Calculated properties

Task: estimate the DFT-PBEsol result for In2Ga3AlN6 (P3m1).
Answer: calculated electronic band gap 0.8 eV

Q: What does GW (G₀W₀@PBE) give for LiBaGaP2 (I-4m2) (+2% uniaxial strain along [001])?
A: The calculated electronic band gap is 1.1 eV.

Q: What does DFT-PBEsol give for trigonal Se (P3221)?
A: The calculated electronic band gap is 0.4 eV.
In experiments on it, the band gap is 1.8 eV (grey (trigonal)).

Q: What does HSEsol give for TiGeSi2O8 (P3m1)?
A: The calculated electronic band gap is 6.1 eV.

Q: What does HSE06@PBE give for ordered W0.5Mo0.5SSe (#156)?
A: The calculated electronic band gap is 1.2 eV.
In the lab, W0.5Mo0.5SSe (alloy, P63/mmc) shows an optical gap of 1.74 eV (nanostructure, UV-Vis absorbance).

Task: estimate the DFT-PBEsol result for ZnSnO3 (#155).
Answer: calculated electronic band gap 1.1 eV
Experimentally, ZnSnO3 (phase not stated) has a band gap of 3.5 eV (1e+20 carriers per cm³).

Task: estimate the TPSS result for WVS2Se2 (#156) (on the lattice of WMoS2Se2).
Answer: calculated electronic band gap 0.0 eV

Q: What does DFT-PBE give for AuHg3 (Pm-3m)?
A: The calculated electronic band gap is 0.0 eV.

Task: estimate the DFT-PBEsol result for ScAl5N6 (#12).
Answer: calculated electronic band gap 2.5 eV

Q: What does LAK give for ordered MnS0.5Se0.5 (#187) (+2% uniaxial strain along [1-100], other dimensions held)?
A: The calculated electronic band gap is 0.5 eV.

Q: What does BLYP give for ordered Hf0.5Zr0.5N (#123) (-3% biaxial strain in the (001) plane)?
A: The calculated electronic band gap is 0.0 eV.

Task: estimate the DFT (LDA) result for In2GaAl3As6 (#8).
Answer: calculated electronic band gap 0.3 eV

Task: estimate the HSE06@PBE result for ordered Ge0.5Si0.5O2 (#173).
Answer: calculated electronic band gap 6.1 eV

Task: estimate the PBE0@PBE result for CsTlBr2 (#164).
Answer: calculated electronic band gap 4.8 eV

Q: What does DFT-PBEsol give for SrPbZrTiO6 (P4mm) (+3% uniaxial strain along [001], other dimensions held)?
A: The calculated electronic band gap is 1.8 eV.

Q: What does DFT (LDA) give for Sc3GaO6 (#146)?
A: The calculated electronic band gap is 4.3 eV.